the study of a molecule's splitting in DFT (r2SCAN, on a path from the gas that only a learned potential relaxed) gives trigonal Y3Zr2N4(0001) surface (P-3m1, #164) (remark: on (0001)) a r2SCAN activation energy for H2O dissociation from the gas phase of 0.00 eV.
HSE06 with spin-orbit coupling where it matters, at 300 K gives scheelite-type samarium vanadate (remark: without spin-orbit coupling) an n-type DOS effective mass md* at the HSE06 level of 4.25 m_e.
r2SCAN gives orthorhombic Sc4NiTe (Pnma, #62) a calculated energy band gap of 0.00 eV.
r2SCAN gives H at an interstitial site in hexagonal Mg5Pd2 (P63/mmc, #194) a ΔM_tot of the cell on adding one H atom of 0.00 μB.
r2SCAN predicts that cubic Ta16W11Os5(110) surface (Im-3m, #229) has an E_surf of 3.22 J/m2.
DD-RSH-CAM with spin-orbit coupling predicts that tetragonal ordered Cd0.5Zn0.5Te (I-42d, #122) has a calculated DD-RSH-CAM direct–fundamental gap difference Eg,dir − Eg of 0.00 eV.
r2SCAN predicts that triclinic NaLaPdO3 (P-1, #2) has a ρ_calc of 6.02 g/cm3, an E_compound − E_competing phases of 156 meV/atom and a cohesive energy of the solid of 4.97 eV atom⁻¹.
r2SCAN gives tetragonal SrTi3N (P4/mmm, #123) a volume per atom of 17.6 Å3/atom.
r2SCAN gives monoclinic Sc2Hf3N4 (C2/m, #12) a ρ_calc of 9.82 g/cm3, an E_compound − E_competing phases of 77 meV/atom, a cohesive energy of the solid of 7.00 eV atom⁻¹ and a DOS at the Fermi level of 0.33 per eV per atom.
r2SCAN+rVV10 gives LaGeS3 (P21/c) a ρ_calc of 4.33 g/cm3, an E_compound − E_competing phases of 24 meV/atom and a cohesive energy of the solid of 4.98 eV atom⁻¹.
r2SCAN+rVV10 gives tetragonal LaRuSi (P4/nmm, #129) a ρ_calc of 6.98 g/cm3, an E_compound − E_competing phases of -29 meV/atom, a cohesive energy of the solid of 6.08 eV atom⁻¹ and a DOS at the Fermi level of 0.73 per eV per atom.
r2SCAN predicts that SrP (P-62m) has a ρ_calc of 3.46 g/cm3, an E_compound − E_competing phases of -26 meV/atom and a cohesive energy of the solid of 3.84 eV atom⁻¹.
r2SCAN predicts that monoclinic indium niobate has a STH level depth of 1.67 eV and an energy gain upon hole self-trapping of 0.568 eV.
HSE06+D3 gives orthorhombic Zn2GaO2N (Cmc21, #36) a volume per atom of 11.5 Å3/atom.
r2SCAN gives tetragonal Ta4CoBe(100) surface (P4/mcc, #124) (NSP calculation) a work function φ of 4.24 eV.
r2SCAN predicts that Chevrel-phase TlMo6Se8 has a formation energy from the elements of -0.61 eV atom⁻¹.
r2SCAN gives monoclinic Ag8Zn4MnSc3F28 (Pm, #6) (remark: the magnetic order is undecided) a largest site-resolved magnetic moment of 3.26 μB, a saturation magnetisation μ_0M_s of 0.08 T and an E(lowest non-FM order) − E(FM) of 0.0 meV per magnetic atom.
r2SCAN gives monoclinic Sc4V23NiGe24(001) surface (C2, #5) an E_surf of 1.76 J/m2.
r2SCAN gives tetragonal Mg2Ag6In (P42/mnm, #136) a volume per atom of 18.0 Å3/atom.
r2SCAN predicts that monoclinic Mn4FeGa(20-1) surface (Cm, #8) has an E_surf of 1.76 J/m2.
r2SCAN predicts that hexagonal ordered Hf0.5Zr0.5(11-20) surface (P-6m2, #187) has a work function φ of 3.08 eV.
r2SCAN gives tetragonal Ca2InPN4 (I-4, #82) a bulk elastic modulus of 111 GPa.
r2SCAN predicts that rhombohedral strontium arsenate (R-3m, #166) has a ρ_calc of 4.96 g/cm3, an E_compound − E_competing phases of -162 meV/atom and a cohesive energy of the solid of 5.12 eV atom⁻¹.
r2SCAN+rVV10 predicts that antiperovskite Sr3SnO(211) surface (Pm-3m, #221) has an E_surf of 0.92 J/m2.
PBEsol predicts that a dilute solid solution of boron in rhombohedral Ga2Hf5N3 (R-3m, #166) has a solution energy of B on the N site of -0.92 eV, a N-site substitutional solution enthalpy of B at solute saturation of 0.37 eV and a volume change per B atom substituting for N of 5.7 Å^3.
RPBE predicts that tetragonal CuIn2AsTe2(001) surface (I-4m2, #119) (remark: relaxed again to a volume 9% larger than its try's) has a RPBE ΔE_ads(*H) of 1.33 eV.
r2SCAN gives cubic titanium monoantimonide (Fm-3m, #225) a calculated energy band gap of 0.00 eV.
vdW-DF-cx gives monoclinic hafnium tritelluride(001) surface (P21/m, #11) a work function φ of 4.96 eV.
HSE06, as a correction to r2SCAN gives the (01-12) surface of Ba3Mo2O9 (R-3c) a HSE06 electron affinity of 2.60 eV and an IP (HSE06) of 6.96 eV.
r2SCAN gives KSbO3-type La3Ir3O11 a volume per atom of 12.6 Å3/atom. In experiments on it, the volume is 12.60 Å³/atom (diffraction).
r2SCAN predicts that cubic TaMn3(210) surface (Fm-3m, #225) has a work function φ of 3.94 eV.
HSE06 gives rhombohedral Mg8Mn3O11 (R-3m, #166) a calculated energy band gap of 4.12 eV.